Calculated properties

Task: estimate the DFT-PBE result for L10 FeNi [P4/mmm, #123].
Answer: electronic density of states near the Fermi level (within about 0.2 eV) 0.637 states/eV per atom, ⟨vF⟩ 4.658 10⁵ m/s, DOS spin polarization near EF -45.74 % and largest atomic spin magnetic moment 2.632 Bohr magnetons
Experiment gives FeNi (alloy, Fm-3m) an ordered moment of 2.6 μB (for Fe, neutron diffuse scattering).

Task: estimate the DFT (LDA) result for cobalt nickel silicide (CoNiSi2) [Pmn21, #31].
Answer: electronic density of states near the Fermi level (within about 0.2 eV) 0.313 states/eV per atom

Q: What does DFT-PBEsol give for V2SbTe [P-6m2, #187] (remark: not the ground state)?
A: The electronic density of states near the Fermi level (within about 0.2 eV) is 0.775 states/eV per atom, the ⟨vF⟩ is 2.470 10⁵ m/s, the DOS spin polarization near EF is 39.55 % and the largest atomic spin magnetic moment is 1.494 Bohr magnetons.

Q: What does DFT-PBE give for RuIrSi2 [P21] (on the lattice of RuNiSi2)?
A: The electronic density of states near the Fermi level (within about 0.2 eV) is 0.627 states/eV per atom.

Task: estimate the rev-vdW-DF2 result for VWSe2Te2 [P3m1, #156] (on the lattice of WMoSe2Te2) (remark: doubtful).
Answer: electronic density of states near the Fermi level (within about 0.2 eV) 0.235 states/eV per atom and DOS spin polarization near EF -35.29 %

Q: What does vdW-DF-cx give for intermetallic Fe2CoPd [P4/mmm, #123] (-3% biaxial strain in the (001) plane)?
A: The electronic density of states near the Fermi level (within about 0.2 eV) is 0.919 states/eV per atom, the ⟨vF⟩ is 3.023 10⁵ m/s, the DOS spin polarization near EF is -62.95 % and the largest atomic spin magnetic moment is 2.790 Bohr magnetons.

Task: estimate the DFT-PBE result for D023 ZrAl3 [I4/mmm] (+4.5% biaxial strain in the (001) plane, other dimensions held).
Answer: electronic density of states near the Fermi level (within about 0.2 eV) 0.325 states/eV per atom, E_strain 52.93 meV/atom and mean in-plane normal stress in the tension-positive convention 9.641 GPa

Task: estimate the DFT (LDA) result for CoPd2Ni3 [Amm2].
Answer: electronic density of states near the Fermi level (within about 0.2 eV) 1.445 states/eV per atom, DOS spin polarization near EF -75.02 % and largest atomic spin magnetic moment 1.888 Bohr magnetons

Q: What does DFT-PBE give for strontium zirconium palladium silicide (SrZrPd4Si4) [P4mm, #99]?
A: The electronic density of states near the Fermi level (within about 0.2 eV) is 0.531 states/eV per atom.

Task: estimate the DFT-PBEsol result for Co3Cu3Sn2 [Pmm2] (-0.75% uniaxial strain along [010]).
Answer: electronic density of states near the Fermi level (within about 0.2 eV) 0.910 states/eV per atom, DOS spin polarization near EF -40.91 %, largest atomic spin magnetic moment 0.947 Bohr magnetons, E_strain 0.396 meV/atom and uniaxial tensile stress (negative in compression) -1.183 GPa

Q: What does PBE+D3(BJ) give for Sc2As2Te3 [R-3m, #166]?
A: The electronic density of states near the Fermi level (within about 0.2 eV) is 1.065 states/eV per atom.

Task: estimate the vdW-DF-cx result for intermetallic TiNbRu4 [F-43m, #216] (on the lattice of TiNbCo4).
Answer: electronic density of states near the Fermi level (within about 0.2 eV) 0.803 states/eV per atom

Task: estimate the DFT (LDA) result for dicobalt carbide (Co2C) [Pnnm, #58] (+3.6% biaxial strain in the (001) plane).
Answer: electronic density of states near the Fermi level (within about 0.2 eV) 1.066 states/eV per atom

Q: What does DFT-PBEsol give for AuSn8Sb [C222] (+1.5% biaxial strain in the (010) plane, other dimensions held)?
A: The electronic density of states near the Fermi level (within about 0.2 eV) is 0.493 states/eV per atom.

Task: estimate the DFT-r2SCAN result for nickel monosilicide (NiSi) [Pmmn, #59] (+2.4% uniaxial strain along [010]).
Answer: electronic density of states near the Fermi level (within about 0.2 eV) 0.253 states/eV per atom, ⟨vF⟩ 5.876 10⁵ m/s, E_strain 1.681 meV/atom and uniaxial tensile stress (negative in compression) 1.951 GPa

Task: estimate the DFT-r2SCAN result for scandium strontium vanadium oxide (ScSr2VO6) [P4/mmm, #123].
Answer: electronic density of states near the Fermi level (within about 0.2 eV) 0.110 states/eV per atom